Computed values

- Ti3Nb2Al in P-3m1: r2SCAN formation enthalpy -0.14 eV atom⁻¹
- LiBe2AlS4 in Pna2_1: r2SCAN formation enthalpy -1.31 eV atom⁻¹
- Ca2BN2 in R-3m: PBEsol formation enthalpy -1.02 eV atom⁻¹
- Cd3Ge2Te3Se2 in R3m: r2SCAN+rVV10 formation enthalpy -0.38 eV atom⁻¹
- LiBaH3 in Pm-3m: r2SCANh formation enthalpy -0.64 eV atom⁻¹
- LiZnSi3N5 in P21: HSE06 formation enthalpy -1.02 eV atom⁻¹
- Y4BiTe3 in Pm-3m: r2SCAN formation enthalpy -1.44 eV atom⁻¹
- NaGa3(SeO4)2F6 in R-3m: HSE06 formation enthalpy -1.75 eV atom⁻¹
- alpha-FeSi2: r2SCAN formation enthalpy -0.22 eV atom⁻¹ [expt.: formation enthalpy -77.8 kJ/mol (tetragonal)]
- KMgB4 in P6/mmm: r2SCAN formation enthalpy 0.12 eV atom⁻¹
- Mg2SiO4 in R-3: r2SCAN formation enthalpy -3.05 eV atom⁻¹ [expt.: Mg2SiO4 (Pnma): formation enthalpy -2174 kJ/mol, or -3.2189 eV/atom (298 K)]
- HgBeSe2 in I-42d: HSE06 formation enthalpy -0.60 eV atom⁻¹
- MnFeAl2 in I4/mmm: r2SCAN formation enthalpy -0.29 eV atom⁻¹
- CdSiP2 in Pna2_1: HSEsol formation enthalpy -0.27 eV atom⁻¹ [expt.: CdSiP2 (I-42d): formation enthalpy -108.8 kJ/mol]
- Re2OsC in P-6m2: r2SCAN formation enthalpy -0.05 eV atom⁻¹
- PtGaSi in Cmce: r2SCAN formation enthalpy -0.52 eV atom⁻¹
- Ba8CdSnSb6O24 in I-4m2: r2SCAN+rVV10 formation enthalpy -2.36 eV atom⁻¹
- CdSn2O5 in C2/c: r2SCAN+rVV10 formation enthalpy -1.72 eV atom⁻¹
- Dy2Sn2O7 in Fd-3m: r2SCAN formation enthalpy -2.87 eV atom⁻¹ [expt.: formation enthalpy -3072 kJ/mol (drop solution calorimetry with the oxides' enthalpies)]
- Rh3InBi2 in P-6c2: rev-vdW-DF2 formation enthalpy -0.13 eV atom⁻¹
- PrReOsSi2 in I-4m2: r2SCAN formation enthalpy -0.57 eV atom⁻¹
- Gd9Ti6NbO28 in P1: r2SCAN formation enthalpy -3.56 eV atom⁻¹
- Sr2Ac3N3H4 in I4/mmm: r2SCAN formation enthalpy -0.92 eV atom⁻¹
- RaHf in P4/nmm: r2SCAN+D4 formation enthalpy 0.62 eV atom⁻¹
- ReOs6Ir in Pmm2: r2SCAN formation enthalpy -0.06 eV atom⁻¹
- Zr7Al4C10 in P-3m1: r2SCAN formation enthalpy -0.74 eV atom⁻¹
- Cu4Co3AlO8 in R-3m: r2SCAN+U formation enthalpy -1.39 eV atom⁻¹
- Lu2ScTcC4 in Immm: r2SCAN formation enthalpy -0.49 eV atom⁻¹
- MgAl2SiP4 in Pmc2_1: r2SCAN formation enthalpy -0.63 eV atom⁻¹
- Sc2Si2O7 in P4_32_12: r2SCAN+rVV10 formation enthalpy -3.47 eV atom⁻¹
- MgZn7Pd2O10 in Pmm2: r2SCAN formation enthalpy -1.52 eV atom⁻¹
- NaMgSb in P4/nmm: r2SCAN+rVV10 formation enthalpy -0.64 eV atom⁻¹